Simulation summary

Compound & Symmetry & System & Functional & Remark & Theoretical band gap [eV] & measured \\
\hline
hexagonal iron monogermanide & P6/mmm, No. 191 & - & HSE12s & - & 0.0 & band gap = 0 eV (hexagonal kagome (CoSn type), metallic, no gap) \\
Sr$_{2}$ZrO$_{4}$ (010) & Pbam, No. 55 & 15.3 Å film & r2SCAN & - & 3.5 & - \\
Ti2FeIr2PdZnGa & I212121 & - & HISS & - & 0.0 & - \\
Sr$_{2}$AuSb (110) & Fm$\bar{3}$m, No. 225 & 11.0 Å film & HISS+SOC & - & 0.7 & - \\
Pt$_{2}$Cu & I4/mmm, No. 139 & - & r2SCAN & - & 0.0 & - \\
HfPd$_{2}$Ag (110) & P4/mmm, No. 123 & 9.6 Å film & N12 & - & 0.0 & - \\
paramontroseite vanadium(IV) oxide (100) & - & 9.3 Å film & HSE06 & doubtful & 0.3 & bulk VO2 (monoclinic, P21/c): band gap = 0.7 eV (low-temperature semiconducting phase) \\
Li$_{2}$PtBr$_{6}$ & P$\bar{3}$1m, No. 162 & 2D sheet, 2 layers & HSE06+D3 & - & 3.1 & - \\
CaSn$_{2}$Te$_{3}$ & Immm, No. 71 & - & HSE06 & - & 0.9 & - \\
TiCoSn (010) & Pnma, No. 62 & 8.1 Å film & HSE06 & - & 0.0 & - \\
Sc$_{3}$Rh$_{2}$Pt (101) & P4/mmm, No. 123 & 9.1 Å film & HSE06 & - & 0.0 & - \\
Ti$_{4}$Fe$_{4}$Co$_{3}$IrIn$_{4}$ & P$\bar{4}$3m, No. 215 & - & OFR2 & - & 0.0 & - \\
Cu$_{4}$Al (0001) & P$\bar{3}$m1, No. 164 & 20.3 Å film & HSE12s & - & 0.0 & - \\
CoPtNi$_{3}$ (110) & I4mm, No. 107 & 3.6 Å film & HISS & - & 0.0 & - \\
YMnAu$_{4}$ & - & thin (110)-oriented layer, about 8 Å thick, with Ag for the outermost Au & HSE06 & - & 0.0 & - \\
B-tantalum(V) oxide (001) & - & 10.7 Å film & r2SCAN & - & 3.3 & bulk Ta2O5 (phase not stated): band gap = 4.1 eV (approximate value) \\